{"compound": "zinc-blende mercury selenide", "space_group": "F4̄3m", "method": "BEEF-vdW", "remark": "without LO-TO splitting", "maximum zone-center phonon frequency (no LO-TO splitting) [cm^-1]": 105, "experimental value": "highest zone-centre phonon = 133 cm⁻¹ (90 K, Raman scattering)"}
{"compound": "Ca2BiNbO6", "space_group": "R-3", "method": "DFT-r2SCAN", "remark": "without LO-TO splitting", "maximum zone-center phonon frequency (no LO-TO splitting) [cm^-1]": 734}
{"compound": "Co₂Cu₃NiSn₆", "space_group": "R3̄", "method": "DFT-r2SCAN", "remark": "without LO-TO splitting", "maximum zone-center phonon frequency (no LO-TO splitting) [cm^-1]": 247}
{"compound": "As₂BaHfO₈", "space_group": "C2/m", "method": "MACE-MPA-0 (machine-learned potential)", "remark": "without LO-TO splitting", "maximum zone-center phonon frequency (no LO-TO splitting) [cm^-1]": 904}
{"compound": "MgPd₂Ti", "space_group": "Fm3̄m", "method": "SevenNet-0 (machine-learned potential)", "remark": "without LO-TO splitting", "maximum zone-center phonon frequency (no LO-TO splitting) [cm^-1]": 240}
{"compound": "Au₅Sc", "space_group": "P6̄2m", "method": "DFT-HSE06", "remark": "without LO-TO splitting", "maximum zone-center phonon frequency (no LO-TO splitting) [cm^-1]": 199}
{"compound": "N₂NaTa", "space_group": "R3̄m", "method": "PET-OMAD-S (machine-learned potential)", "remark": "without LO-TO splitting", "maximum zone-center phonon frequency (no LO-TO splitting) [cm^-1]": 664}
{"compound": "B₂MgS₃Se", "space_group": "Cm", "system": "+0.75% (100) biaxial strain", "method": "PET-OMat-S+D3(BJ) (machine-learned potential)", "remark": "without LO-TO splitting", "maximum zone-center phonon frequency (no LO-TO splitting) [cm^-1]": 762}
{"compound": "C₂NiSc", "space_group": "Amm2", "method": "DFT (LDA)", "remark": "without LO-TO splitting", "maximum zone-center phonon frequency (no LO-TO splitting) [cm^-1]": 1410}
{"compound": "Cu4HfTe4", "space_group": "I-42m", "method": "DFT-PBEsol", "remark": "without LO-TO splitting", "maximum zone-center phonon frequency (no LO-TO splitting) [cm^-1]": 217}
{"compound": "Cd₂Cs₂SSe₂", "space_group": "C2/m", "method": "DFT-r2SCAN", "remark": "without LO-TO splitting", "maximum zone-center phonon frequency (no LO-TO splitting) [cm^-1]": 334}
{"compound": "SnGe2Se6", "space_group": "C2/c", "method": "DFT-r2SCAN", "remark": "without LO-TO splitting", "maximum zone-center phonon frequency (no LO-TO splitting) [cm^-1]": 303}